Computed values

tetragonal Al2Se3 (I41md) was studied in r²SCAN, where its Debye temperature from elastic constants equals 248.5 K.
Within r²SCAN, orthorhombic Hf2ZrTi3Sn3 (Amm2) is found to have a Debye temperature from elastic constants of 314.4 K.
orthorhombic Pd2AlPb3 (Fmm2) (at the lattice parameters of Pd2InPb3) was studied in GGA-PBEsol, where its Debye temperature from elastic constants equals 171.7 K.
Within r²SCAN, rhombohedral KInSe2 (R-3m) is found to have a Debye temperature from elastic constants of 235.7 K.
orthorhombic ordered Cs0.5Rb1.5PBr5 (Pmm2) (at the lattice parameters of CsRb3P2Cl10) was studied in HSE, where its Debye temperature from elastic constants equals 158.8 K.
Within HSE, triclinic Ag2HgBr2I2 (P1) is found to have a Debye temperature from elastic constants of 94.58 K.
Within r²SCAN, cubic MoFeCoGe (F-43m) is found to have a Debye temperature from elastic constants of 409.5 K.
Within BEEF-vdW, tetragonal CoAg2Cu (P4/mmm) is found to have a Debye temperature from elastic constants of 270.7 K.
Within r²SCAN, Pd6Pt (C2/m) (on the lattice of Rh6Pt) is found to have a Debye temperature from elastic constants of 299.6 K.
Within PET-OMAD-S (machine-learned potential), monoclinic ordered In0.8Ga0.2Sb0.4As0.6 (Cm) is found to have a Debye temperature from elastic constants of 220.6 K.
rhombohedral CsLaIn2Cl6 (R3) was studied in GGA-PBEsol, where its Debye temperature from elastic constants equals 78.72 K.
trigonal Sr2ZnH6 (P-3m1) was studied in GGA-PBEsol, where its Debye temperature from elastic constants equals 468.6 K.
Within r²SCAN, orthorhombic Sc2BiSe (Pmmn) is found to have a Debye temperature from elastic constants of 295.4 K.
orthorhombic ordered K0.5Na0.5NbO3 (Amm2) was studied in GGA-PBEsol, where its Debye temperature from elastic constants equals 518.6 K. Measurements on K0.5Na0.5NbO3 (alloy, Amm2) find a Debye temperature of 513.1 K (from elastic constants, ultrasonic interferometry at 2.7-10.8 GPa).
Mo2RhAl (P4/mmm) was studied in HSE, where its Debye temperature from elastic constants equals 480.7 K.
Within HISS, Pt2ZnSi2 (C2/m) is found to have a Debye temperature from elastic constants of 352.1 K.
Cs4Au2PAs (Amm2) was studied in HSE, where its Debye temperature from elastic constants equals 94.24 K.
orthorhombic Cd2PbO4 (Pbam) was studied in r²SCAN, where its Debye temperature from elastic constants equals 312.7 K.
Within PBEsol+D3, tetragonal ordered Mg0.5Cd0.5SiAs2 (I-4) is found to have a Debye temperature from elastic constants of 301.7 K.
Within MACE-MPA-0 (machine-learned potential), orthorhombic RbNa2Bi (Cmcm) is found to have a Debye temperature from elastic constants of 125.0 K.
monoclinic Y4AsN2Se (P2/m) was studied in HSE, where its Debye temperature from elastic constants equals 441.6 K.
Within HSE, Y4AsSb2Se (P2/m) is found to have a Debye temperature from elastic constants of 312.6 K.
Within GGA-PBEsol, monoclinic TiW2NiSi4 (Pm) is found to have a Debye temperature from elastic constants of 354.8 K.
Ge3Si3N8 (P-6) was studied in r²SCAN, where its Debye temperature from elastic constants equals 735.2 K.